Computed values

| crystal | space group | case | method | remark | result | expt. |
|---|---|---|---|---|---|---|
| ErNbO4 (erbium niobium oxide) | I-4m2, #119 | - | DFT-PBE | - | volume per atom 15 Å3/atom | - |
| Ga3In3As2Sb4 | Cm, #8 | - | HSEsol | doubtful: the step to a band edge, which was taken from another method's bands, may not hold here | computed band-gap energy 0.0 eV | - |
| Sb2PAs | P-4m2, #115 | - | PET-OMAD-S (machine-learned potential) | - | minimum optical phonon frequency ω_min at the Γ point (imaginary modes negative) -53.77 1/cm | - |
| GeSi3C3Sn | Cm, #8 | -0.5% isotropic strain within the (100) plane | DFT-r2SCAN | - | volume per atom 14 Å3/atom | - |
| FeCl2 (iron chloride) | C2/m, #12 | -3% isotropic strain within the (001) plane | rev-vdW-DF2 | not the ground state; doubtful | average DOS within approximately ±0.4 eV of the Fermi level 0.905 states/eV per atom | - |
| Li2Fe2PAs | P4mm | +2% biaxial strain in the (110) plane | DFT-PBEsol | - | volume per atom 14 Å3/atom | - |
| CrFeGe (chromium iron germanide) | P-62m, #189 | - | DFT-PBEsol | - | formation energy from the elements 0.0 eV/atom | - |
| hexagonal perovskite CsMgCl3 | - | - | DFT-PBE | - | minimum optical phonon frequency ω_min at the Γ point (imaginary modes negative) 30.05 1/cm; ⟨ε∞⟩ 2.624 | - |
| ordered Mg0.5Zn0.5O | R3m, #160 | +1.5% isotropic strain within the (0001) plane | DFT-PBE | - | static dielectric constant κ 8 | - |
| NaLiNi2O4 (sodium lithium nickel oxide) | C2/m, #12 | -1% isotropic strain within the (001) plane | DFT-PBE | doubtful | average DOS within approximately ±0.2 eV of the Fermi level 0.095 states/eV per atom; near-EF spin polarization 69.10 % | - |
| V3Mn3Sn2 | Amm2 | +0.8% biaxial strain in the (001) plane | DFT-PBEsol | - | volume per atom 14 Å3/atom | - |
| karrooite (MgTi2O5) | Cmcm | - | DFT-PBE | - | a 3.755 Å; length of lattice vector b 9.814 Å; unit-cell parameter c 10.12 Å; crystal density 3.565 g cm⁻³; average nearest-neighbour interatomic distance 1.900 Å; shortest center-to-vertex distance in the Ti coordination polyhedron 1.814 Å | a = 3.745, b = 9.749, c = 9.991 Å (powder XRD, on the paper's own axes), density = 3.58 g/cm³ |
| ordered PtGe0.25Si0.75 | Pm, #6 | lattice fixed to that of Ni4GeSi3 | r2SCAN+rVV10 | - | computed band-gap energy 0.0 eV | - |
| Mg4ReGa | F-43m | - | DFT-PBE | - | average DOS within approximately ±0.2 eV of the Fermi level 1.001 states/eV per atom | - |
| Zn5S2Se2Te | I-4m2, #119 | - | DFT (LDA) | without LO-TO splitting | maximum zone-center phonon frequency (no LO-TO splitting) 313 1/cm | - |
| intermetallic NbMn2Al | Fm-3m, #225 | - | DFT-PBE | - | average DOS within approximately ±0.2 eV of the Fermi level 0.760 states/eV per atom; average Fermi velocity 2.288 10⁵ m/s; near-EF spin polarization -97.38 %; largest local magnetic moment (spin contribution) 1.179 μB | - |